DFT results

We ran rVV10 on MnS8Ta3 (space group R-3m, No. 166) and found that its near-Fermi-level density of states (DOS, window half-width ≈ 0.4 eV) is 0.531 states/eV per atom, its spin polarization ratio near the Fermi energy is -16.91 %, its G_VRH is 21.08 GPa, its VRH Young's modulus is 54.03 GPa, its C11 is 125.4 GPa and its C12 is 18.38 GPa.
We ran DFT (PBEsol) on InLuN2 (space group I41/amd, No. 141) (remark: doubtful) and found that its ε(0) is 40.
When GeLi2S4Th (space group P2/m, No. 10) is calculated with revTPSS (remark: doubtful: it includes the strain energy of another functional's geometry), the E_form is -1.3 eV/atom.
We ran DFT (r2SCAN) on Au3Ca2Ga (space group Pmm2, No. 25) and found that its Debye temperature from elastic constants is 179.1 K.
When Ba2Mg4P2SbAs (space group I4mm) is calculated with mTASK, the m_h* (harmonic average over directions) is 0.603 m_e.
When Pb2SeTe (space group Pmm2) (+2.4% uniaxial strain along [010]) is calculated with hybrid DFT (HSE06), the wavenumber of the lowest-lying optical phonon at the Brillouin zone centre (negative if imaginary) is -60.50 cm-1.
When Cd5HgS3Se3 (space group P3m1, No. 156) is calculated with WC (remark: without LO-TO splitting), the highest phonon wavenumber at q = 0 (without LO–TO splitting) is 297 cm-1.
We ran DFT (r2SCAN) on Cu2RuW (space group Cmcm, No. 63) (remark: without LO-TO splitting) and found that its highest phonon wavenumber at q = 0 (without LO–TO splitting) is 244 cm-1.
We ran MACE-MPA-0 (machine-learned potential) on Al4ScY (space group F-43m, No. 216) and found that its volume per atom is 19 A^3/atom.
We ran MACE-MPA-0+D3(BJ) (machine-learned potential) on BrCaI3Sr (space group C2/m, No. 12) and found that its E_form is -2.1 eV/atom.
We ran PET-MAD-S 1.6 (machine-learned potential) on Ti2NbC2Si (space group P-6m2) and found that its bulk modulus B is 189 GPa.
We ran WC on Be3CdSe2Te2 (space group C2, No. 5) (remark: doubtful) and found that its m_e* is 0.43 m_e.
When F6HgMgNa2 (space group R3, No. 146) (-0.5% uniaxial strain along [1-100]) is calculated with DFT (PBEsol), the volume per atom is 13 A^3/atom.
We ran SevenNet-l3i5+D3(BJ) (machine-learned potential) on Cs2H4Mg (space group I4/mmm, No. 139) (+1.6% uniaxial strain along [100]) and found that its strain energy is 0.605 meV atom⁻¹ and its uniaxial stress σ (positive in tension) is 0.641 GPa.
We ran DFT (PBEsol) on FeNb2V3 (space group R-3m, No. 166) (-3% biaxial strain in the (0001) plane) and found that its volume per atom is 14 A^3/atom.
We ran DFT (r2SCAN) on AsBePPb (space group I212121, No. 24) and found that its mass per unit volume is 6.051 g cm⁻³, its ⟨d_NN⟩ is 2.326 Å, its lattice constant a is 5.596 Å, its lattice constant b is 5.596 Å, its c lattice constant is 11.29 Å and its mean distance between the lead site and the 4 closest atoms is 2.665 Å.
When CaInZn2 (space group Fm-3m, No. 225) is calculated with DFT (r2SCAN), the mass per unit volume is 5.854 g cm⁻³, the ⟨d_NN⟩ is 2.974 Å, the lattice constant a is 6.869 Å and the mean distance between the zinc site and the 8 closest atoms is 2.974 Å.
When 2H-CuO2Y (+1.2% shear strain between [11-20] and [1-100]) is calculated with DFT (r2SCAN), the wavenumber of the lowest-lying optical phonon at the Brillouin zone centre (negative if imaginary) is 38.35 cm-1, the ε_∞ (isotropic average) is 4.638 and the zero-frequency electronic refractive index (directional average) is 2.154.
When BeMg2O3 (space group Imm2, No. 44) is calculated with AFQMC, the crystal binding energy relative to isolated atoms is 5.349 eV/atom.
We ran r²SCAN+D4 on Ag3PS4 (space group Pmn21, No. 31) (+0.5% biaxial strain in the (100) plane) and found that its strain energy is 0.263 meV atom⁻¹ and its average in-plane stress (tensile positive) is 0.390 GPa.
We ran hybrid DFT (HSE06) on BaPd (space group R-3m) (remark: without LO-TO splitting) and found that its highest phonon wavenumber at q = 0 (without LO–TO splitting) is 163 cm-1.
We ran MS-B86bl on Ga4TeSe3 (space group Pm) (remark: doubtful: it includes the strain energy of another functional's geometry) and found that its energy of mixing ΔE_mix (reference states: GaSe and GaTe, both in space group R3m) is 13.46 meV atom⁻¹.
When BeMgS4Zn2 (space group P-42m, No. 111) is calculated with BEEF-vdW, the m_h* (harmonic average over directions) is 0.560 m_e, the G_VRH is 33.93 GPa, the VRH Young's modulus is 87.69 GPa, the highest phonon frequency at q = 0 for the cell used in the calculation is 466.3 cm-1, the energy of mixing ΔE_mix (reference states: BeZn3S4 and BeMg3S4, both in space group P-43m) is 5.436 meV atom⁻¹ and the Hill-averaged Poisson ratio is 0.292.
We ran DFT (PBEsol) on inverse Heusler GaMn2Ni (space group F-43m, No. 216) (remark: doubtful; without LO-TO splitting) and found that its highest phonon wavenumber at q = 0 (without LO–TO splitting) is 268 cm-1.
We ran SOGGA on AlCuSe2 (space group P42/m, No. 84) (+2.25% biaxial strain in the (001) plane) (remark: without LO-TO splitting) and found that its highest phonon wavenumber at q = 0 (without LO–TO splitting) is 431 cm-1.
When unstrained RuSi (P213) is measured, the band gap is 0.31 eV (activated resistivity). When FeSi-type RuSi (-3% uniaxial strain along [001]) is calculated with hybrid DFT (HSE06), the calculated lowest direct band-gap energy E_dir is 0.799 eV, the strain energy is 9.486 meV atom⁻¹ and the uniaxial stress σ (positive in tension) is -8.155 GPa.
Experimentally, Se2Sn (P-3m1) has a volume of 25.74 Å³/atom (diffraction). We ran optB88-vdW on 4H-Se2Sn and found that its volume per atom is 27 A^3/atom.
When GePV (space group P4/nmm, No. 129) is calculated with HISS, the C33 is 462.9 GPa, the C44 is 114.9 GPa, the Hill-averaged Poisson ratio is 0.191, the longitudinal sound velocity v_l (polycrystalline) is 7.626 km s⁻¹, the speed of sound (shear waves, polycrystal) is 4.711 km s⁻¹ and the Debye temperature from elastic constants is 647.9 K.
When AuMoZr2 (space group Fm-3m, No. 225) is calculated with HISS, the calculated E_gap is 0.0 eV.
We ran CHGNet 0.3.0 (machine-learned potential) on RuO2 (space group P42/mnm) (+1.5% uniaxial strain along [100]) and found that its strain energy is 0.233 meV atom⁻¹ and its uniaxial stress σ (positive in tension) is 0.591 GPa.
When Ta5NbRu2 (space group I4/mmm) is calculated with DFT (LDA) (remark: doubtful: it includes the strain energy of another functional's geometry), the energy of mixing ΔE_mix (reference states: Ta3Ru and Nb3Ru, both in space group P4/mmm) is -7.796 meV atom⁻¹.
We ran r²SCAN+rVV10 on Be3O5Zn2 (space group R3m, No. 160) and found that its volume per atom is 9 A^3/atom.